DFT results

rVV10 run on C12H8O4S4 (space group C222_1), (001)-plane biaxial strain: +2.4%, cell clamped out of plane finished: electron band mass = 2.10 m0
HSE06 run on double perovskite Ca3WO6, under biaxial strain of +1.5% in the (100) plane finished: calculated band-gap energy = 4.7 eV; vs observed: unstrained Ca3WO6 (P21/c): band gap 3.6 eV (powder, diffuse reflectance)
HSE06 run on W4ReMo3Sn4 (space group Amm2), (100)-plane biaxial strain: +1.5%, cell clamped out of plane finished: average DOS within approximately ±0.4 eV of the Fermi level = 0.327 states/eV per atom, strain-induced change in total energy = 10.57 meV/atom, mean in-plane stress (negative in compression) = 5.898 GPa
PET-OMAD-S (machine-learned potential) run on Cd4Ag4Bi3Sb (space group I4mm) (remark: without LO-TO splitting) finished: maximum zone-center phonon frequency (no LO-TO splitting) = 130 1/cm
r2SCAN run on VW2 (space group P21/m) finished: V/N = 15 A^3/atom
HSE06 run on YMnSb2 (space group P4/nmm) finished: average DOS within approximately ±0.2 eV of the Fermi level = 0.373 states/eV per atom, DOS spin polarization near E_F = 5.18 %, max. atomic spin moment m_s = 4.135 Bohr magnetons
PBEsol run on VPd3 (space group Pm-3m) finished: formation energy = -0.2 eV atom⁻¹
Stillinger-Weber (force field) run on Cd4S2SeTe (space group C2) finished: bulk modulus K = 53 GPa
MACE-MPA-0+D3(BJ) (machine-learned potential) run on Hf3SSe5 (space group P31m) finished: bulk modulus K = 36 GPa
SevenNet-0 (machine-learned potential) run on PtNi5 (space group P-62m) finished: lowest zone-centre optic mode frequency (negative when imaginary) = 107.7 1/cm
PET-OMAD-S (machine-learned potential) run on Sr2Zn3Al5 (space group P-4m2) finished: lowest zone-centre optic mode frequency (negative when imaginary) = 70.15 1/cm
PET-OMat-S (machine-learned potential) run on URh2Si2 (space group P4/nmm) finished: elastic constant C44 = 62.66 GPa, Voigt-Reuss-Hill Poisson ratio ν_VRH = 0.334, aggregate compressional wave velocity V_P = 4.852 km s⁻¹, transverse wave speed c_T in a polycrystalline solid = 2.422 km s⁻¹, Debye temperature (elastic) = 317.8 K
r2SCAN run on Sc4C3P (space group R-3m) finished: elastic constant C33 = 189.0 GPa, elastic constant C44 = 78.18 GPa, Voigt-Reuss-Hill Poisson ratio ν_VRH = 0.289, aggregate compressional wave velocity V_P = 7.862 km s⁻¹, transverse wave speed c_T in a polycrystalline solid = 4.285 km s⁻¹, Debye temperature (elastic) = 587.6 K
HSE06 run on Cr3Te2Se2 (space group C2/m) finished: magnetization M = 1.4 μB/atom
PBEsol run on Hf2Mo3Fe (space group R-3m), constrained to the Hf2Mn3Fe lattice finished: average DOS within approximately ±0.2 eV of the Fermi level = 0.787 states/eV per atom
MACE-MPA-0 (machine-learned potential) run on Hf4MoGa (space group P4/mcc) finished: elastic constant C44 = 57.74 GPa, Voigt-Reuss-Hill Poisson ratio ν_VRH = 0.376, aggregate compressional wave velocity V_P = 3.921 km s⁻¹, transverse wave speed c_T in a polycrystalline solid = 1.746 km s⁻¹, Debye temperature (elastic) = 215.5 K
HSE06+D3 run on SnH2F2 (space group C2/c), at p = 1 GPa (remark: doubtful: it relaxed to a cell whose proportions differ from the given one's by over 8%) finished: electron band mass = 0.86 m0
PBEsol run on BaSBr (space group Immm) finished: bulk modulus K = 25 GPa
r2SCAN run on Mg2Cd3S3Te2 (space group R3m) finished: bulk modulus K = 49 GPa
r2SCAN run on Hf3Zr2N4 (space group C2/m), under biaxial strain of +1.2% in the (001) plane finished: average DOS within approximately ±0.2 eV of the Fermi level = 0.374 states/eV per atom, strain-induced change in total energy = 4.977 meV/atom, mean in-plane stress (negative in compression) = 5.091 GPa
PET-OMat-S+D3(BJ) (machine-learned potential) run on Mg2MoO4 (space group C2/c) (remark: without LO-TO splitting) finished: maximum zone-center phonon frequency (no LO-TO splitting) = 746 1/cm
r2SCAN run on CdPt5Pd2 (space group I4/mmm) finished: density = 17.37 g/cc, ⟨d_NN⟩ = 2.763 angstrom, lattice constant a = 3.957 angstrom, cell length c = 15.88 angstrom, mean Cd-site bond distance (CN = 12) = 2.815 angstrom
PET-OMat-S (machine-learned potential) run on BeMnS2 (space group I-42d) finished: V/N = 18 A^3/atom
PBEsol run on Hf2Co3Ge (space group P63/mmc) finished: average DOS within approximately ±0.4 eV of the Fermi level = 0.909 states/eV per atom, modulus of rigidity (Hill average) = 90.17 GPa, Young's modulus (Voigt–Reuss–Hill average) = 235.7 GPa, elastic constant C11 = 368.6 GPa, elastic constant C12 = 100.8 GPa, elastic constant C13 = 131.3 GPa